Calculations on Cs2SrSiO4 (P-3m1) with PBEsol yield a D(E) averaged from about 0.2 eV below to about 0.2 eV above E_F of 0.483 states/eV per atom. Calculations on CdTe4Zn3 (#156) with CHGNet 0.3.0 (machine-learned potential) yield an atomic volume of 31.0 Å3/atom. Calculations on SnGeO4 (P-3m1) with LDA (remark: doubtful: it includes the strain energy of another functional's geometry) yield a formation energy per atom of -1.76 eV atom⁻¹. With LDA, we obtain for an ultrathin sheet of Mo2S3Se (ε_biax = -1% in plane) (remark: doubtful) a conduction band minimum below the vacuum level of 4.01 eV. Calculations on PbSi3 (#164) (same cell size and shape as SnSi3) with PBEsol yield a mean nearest-neighbor separation of 2.400 angstrom and a mean distance between the lead site and the 4 closest atoms of 2.570 angstrom. Calculations on CrLi2Se2 (#115) with LDA yield a net magnetization of 0.80 Bohr magnetons per atom. Calculations on HfN5Zr4 (#166) (+1.5% strain applied along the [0001] axis) with PBE yield a cell parameter a of 3.223 angstrom, a c of 40.41 angstrom, a density ρ of 8.405 g/cc, a mean nearest-neighbor separation of 2.286 angstrom, a shortest Hf nearest-neighbour distance of 2.260 angstrom and a maximum first-shell Hf–neighbour separation r_max of 2.260 angstrom. Calculations on MnO2 (#102) (under 8 GPa pressure) with r2SCAN yield an electron band mass of 1.22 m0. With LDA, we obtain for PbGe (P63mc) (+1.5% biaxial strain in the (11-20) plane, other dimensions held) a theoretical band-gap energy of 0.00 eV. Measurements on AgLi2Sn (F-43m) find a volume of 17.58 Å³/atom (diffraction). Calculations on AgLi2Sn (#216) with PBEsol+D3(BJ) yield an atomic volume of 16.1 Å3/atom. Calculations on TaZrSi2 (R-3m) (-2% biaxial strain in the (0001) plane) with WC (remark: doubtful) yield a mean Fermi velocity ⟨v_F⟩ of 5.326 10⁵ m/s. With GFN1-xTB (tight binding), we obtain for Ag2ClI (#99) (remark: doubtful: it relaxed to a cell whose proportions differ from the given one's by over 8%) an electron band mass of 0.59 m0. With PET-OMat-S (machine-learned potential), we obtain for N2WZr (#187) (under 7.5 GPa pressure) an atomic volume of 10.8 Å3/atom. With AM05, we obtain for OsSbTi (#157) a D(E) averaged from about 0.2 eV below to about 0.2 eV above E_F of 0.572 states/eV per atom. With PBE, we obtain for a sheet of FeSe (-1.5% biaxial strain in its plane) (remark: doubtful) a D(E) averaged from about 0.2 eV below to about 0.2 eV above E_F of 0.737 states/eV per atom, an E_strained − E_unstrained of 3.943 meV/atom and an average in-plane stress σ_2D (+ tensile, − compressive) of -1.283 N/m. Calculations on Al2GaInO6 (#146) (-3.6% (10-10) biaxial strain, out-of-plane dimension fixed) with PBEsol (remark: doubtful) yield a directional harmonic mean hole mass ⟨1/m_h*⟩⁻¹ of 1.569 m0.